DFT results

formula, space group, theory, atomic volume [Å^3/atom], experimental value
BiGeSbSe4, "R3m, rhombohedral", r2SCAN+rVV10, 26.3, -
Pb2DyTaO6, "C2/c, monoclinic", r²SCAN, 14.5, -
Li3PbI5, Cm, r2SCAN+rVV10, 32.6, -
K2CdO2, Pbcn, r²SCAN, 19.1, volume 19.20 Å³/atom (diffraction)
Rb2K2Nb2O7, "P-3m1, trigonal", r2SCAN+rVV10, 21.0, -
HfP, "Fm-3m, cubic", r²SCAN, 17.8, -
LiPd2Sb, Fm-3m, r²SCAN, 15.8, -
Lu3In2Ga7O18, "Cm, monoclinic", r²SCAN, 12.3, -